Compound  Space group  Case  Functional  Remark  Result  expt.
trigonal In2AuPd  P-3m1  (10-10) facet, 10.9-Å-thick slab  r2SCAN+SOC  doubtful: it includes the strain energy of another functional's geometry  surface energy per unit area 0.79 J/m2  -
Nb12Al3Sn  Pmmm  -  optB86b-vdW  -  average DOS within approximately ±0.4 eV of the Fermi level 1.194 states/eV per atom  -
V3PO7  R3m  (11-20) surface, 12.0 Å film  PBEsol  -  electron affinity 4.11 eV  -
rhombohedral LaFeO3  R-3c  -  SCAN  doubtful: it includes the strain energy of another functional's geometry  formation enthalpy -2.81 eV atom⁻¹  LaFeO3 (Pnma): formation enthalpy = -1351 kJ/mol (compiled experimental thermochemistry)
orthorhombic Al2BP3  Imm2  -  HSE12s  -  calculated minimum vertical band gap 1.869 eV  -
hexagonal PdLaMg  P-62m  -  PBEsol  -  average DOS within approximately ±0.4 eV of the Fermi level 0.736 states/eV per atom  -
TcAg2Br6  -  Mg atom occupying an Ag lattice site in a sheet, site fraction 1/8  r2SCAN+D3(BJ)  -  work function Φ 5.92 eV  -
Hf2Ta2C3N  Pmmm  neutral Hf vacancy (next to 4 C and 2 N), 32-atom cell, from the pure elements  MS1  doubtful: it includes the strain energy of another functional's geometry  formation energy E_f 5.59 eV  -
orthorhombic Al2SrSe4  Cccm  In atom occupying an Al lattice site, site fraction 1/16  MACE-MPA-0 (machine-learned potential)  -  energy of substitution 1.07 eV  -
tetragonal InNi2Np2  P4/mbm  (100) facet, 7.0-Å-thick slab  PBEsol  not the ground state  work function Φ 3.21 eV  -
In2Al2PAs3  Cmm2  -  MACE-MPA-0 (machine-learned potential)  -  bulk elastic modulus 68 GPa  -
trigonal FeMgRb2H6  P-3m1  (11-20) facet, 6.0-Å-thick slab  HSE06  -  calculated minimum vertical band gap 2.267 eV  -
tetragonal Pb2MgS2Se  I4/mmm  As atom occupying a Se lattice site, site fraction 1/5  HSE06  doubtful: the cells may be in different spin or electronic states, so their differences needn't come from the stated change  calculated largest E_g near the Fermi energy 1.389 eV  -
monoclinic Mn2V6Ti  C2/m  (100) facet, 13.2-Å-thick slab  HSE06  -  average DOS within approximately ±0.2 eV of the Fermi level 0.676 states/eV per atom  -
monoclinic BaAs2P  C2/m  -  r2SCAN  -  V/N 27.2 Å³/atom  -
rhombohedral ordered In0.5Al0.5P0.5Sb0.5  R3m  (11-20) facet, 6.3-Å-thick slab  HSE06  -  E_vac − E_VBM 5.36 eV  -
tetragonal ZnMg6CaO8  P4/mmm  neutral Mg vacancy (site 3 of 3), 32-atom host supercell  PBEsol  doubtful: the moment doesn't fit the electron count, so bands are partly filled on this k-mesh  calculated largest E_g near the Fermi energy 3.158 eV; calculated occupied-unoccupied gap 0.000 eV  -
monoclinic ordered Sn0.4Ge0.6Se0.8Te0.2  Cm  -  HSE06  -  calculated minimum vertical band gap 0.521 eV  -
La4InGa2  R-3m  -  PBEsol  -  V/N 28.7 Å³/atom  -
tetragonal ZnRhSr  P4/nmm  (100) facet, 11.2-Å-thick slab  TM  doubtful  average DOS within approximately ±0.2 eV of the Fermi level 0.533 states/eV per atom  -
Cd3HgSe2Te2  Cmm2  As substituting for Te, 1 in 8  LAK  doubtful: it includes the strain energy of another functional's geometry  energy of substitution 1.48 eV  -
trigonal ordered Cs0.5Rb1.5NaAs  P3m1  -  WC  doubtful: it includes the strain energy of another functional's geometry  formation enthalpy -0.34 eV atom⁻¹  -
triclinic PbCuAsO4  P-1  (010) facet, 11.4-Å-thick slab  HISS+SOC  -  calculated minimum vertical band gap 3.731 eV  -
trigonal Cu2MgCa2  P-3m1  neutral Cu vacancy, 30-atom supercell, elemental reference states  LDA  doubtful: it includes the strain energy of another functional's geometry  formation energy E_f 0.06 eV  -
monoclinic ordered Y2Se1.5S0.5Te  C2  -  PBEsol  -  calculated bandgap 1.33 eV  -
tetragonal Mo3NbTa2  P4/mmm  neutral Mo-on-Ta antisite defect, 24-atom host supercell  HSE06  -  average DOS within approximately ±0.4 eV of the Fermi level 0.583 states/eV per atom  -
hexagonal GaHf4C2Se  P-6m2  -  HSE06  -  average DOS within approximately ±0.4 eV of the Fermi level 0.192 states/eV per atom  -
rhombohedral ordered Cd0.5Zn1.5SnO4  R-3m  neutral O vacancy (next to 1 Sn and 3 Zn), 28-atom supercell, elemental reference states  HSE06  doubtful: it includes the strain energy of another functional's geometry  formation energy E_f 2.84 eV  -
tetragonal PdRh2Si2  P4/mbm  (101) facet, 10.3-Å-thick slab  N12  -  calculated bandgap 0.00 eV  -
orthorhombic ordered MgGe0.5Si0.5N2  Pmn2_1  -  HISS  -  calculated minimum vertical band gap 4.950 eV  -
rhombohedral CoW  R-3m  (11-20) facet, 4.0-Å-thick slab  optB88-vdW  doubtful: it includes the strain energy of another functional's geometry  surface energy per unit area 2.83 J/m2  -
monoclinic HgLi4Hf  C2/m  -  vdW-DF-cx  doubtful: it includes the strain energy of another functional's geometry  formation enthalpy 0.09 eV atom⁻¹  -